Computed values

At the HSE level, TiTaWAl (space group F-43m, No. 216) shows a volume of 16 Å³/atom.

At the AM05 level, LaNiBi (space group F-43m, No. 216) (+1.2% shear deformation between [001] and [110]) shows an energy relative to the unstrained cell of 0.309 meV/atom and a shear stress of 0.345 GPa.

According to HSE12, Mo3Au2 (space group I4/mmm, No. 139) has a theoretical band gap of 0.0 eV.

In experiments on unstrained Ni3Fe (Cu3Au type, Pm-3m), the saturation moment per atom is 1.2 μB (ordered, approximate). According to HSE, L12 Ni3Fe (space group Pm-3m, No. 221) (+2.4% biaxial strain parallel to (001)) has a magnetic moment of 1.5 μB/atom.

At the DD-RSH-CAM level, ZnInGaSe4 (space group I-4, No. 82) shows a theoretical smallest direct gap of 2.269 eV.

At the r²SCAN level, Sc2HfP2 (space group Immm) shows a density of 5.323 g/cm³, a mean distance to the nearest neighbour of 2.563 Å, a lattice constant a of 3.655 Å, a lattice constant b of 5.183 Å, a lattice constant c of 10.88 Å and a mean distance from the P site to its 6 nearest neighbours of 2.573 Å.

According to r²SCAN, Pt3Pd3Ag3In2Ga (space group Cmm2, No. 35) has a density of states within about 0.4 eV of the Fermi level of 0.282 states/eV per atom.

At the PBEsol+DMFT level, CsCl-type ruthenium monoaluminide shows a largest lasting moment of a d shell in the paramagnet of 0.133 μB, a largest instantaneous moment of a d shell of 1.410 μB and a mass enhancement of the quasiparticles of 1.205.

According to PET-OMat-S+D3(BJ) (machine-learned potential), C6Br4O6Ru2 (space group C2/m, No. 12) (at 2 gigapascals) (remark: without LO-TO splitting) has a highest zone-center phonon of 2133 cm-1.

At the HSE level, MgCdZn2S4 (space group P-42m, No. 111) ((001) in-plane biaxial strain of +2%, no out-of-plane cell relaxation) shows a theoretical smallest direct gap of 2.967 eV, an energy relative to the unstrained cell of 7.427 meV/atom and a mean in-plane stress, positive in tension of 2.601 GPa.

According to r²SCAN, In3Al4P3As4 (space group R3m, No. 160) has a lowest optical phonon at the zone centre (negative if imaginary) of 33.89 cm⁻¹, a mean lattice thermal conductivity at 300 K of 20.76 W/(m K), a lattice thermal conductivity across the c axis at 300 K of 25.30 W/(m K), a lattice thermal conductivity along the c axis at 300 K of 11.68 W/(m K) and a mean lattice thermal conductivity at 300 K with a single isotope of each element of 20.80 W/(m K).

According to PET-OMAD-S+D3(BJ) (machine-learned potential), Bi4SSeTe4 (space group Pm) (remark: without LO-TO splitting) has a highest zone-center phonon of 208 cm-1.

According to HSE, CdBe4SSe4 (space group I-4m2) (remark: without LO-TO splitting) has a highest zone-center phonon of 597 cm-1.

As measured, unstrained Mg3BN3 (P63/mmc) has a volume of 12.46 Å³/atom (diffraction). At the PET-OMat-S (machine-learned potential) level, Mg3BN3 (magnesium boronitride) (space group P4/mmm, No. 123) (-2% biaxial strain parallel to (001)) shows a volume of 11 Å³/atom.

At the rVV10 level, ordered GeSe0.25S0.75 (space group Pm, No. 6) shows a volume of 23 Å³/atom.

At the rev-vdW-DF2 level, SrAg2Sn2 (space group I4/mmm, No. 139) shows a density of states within about 0.2 eV of the Fermi level of 0.347 states/eV per atom.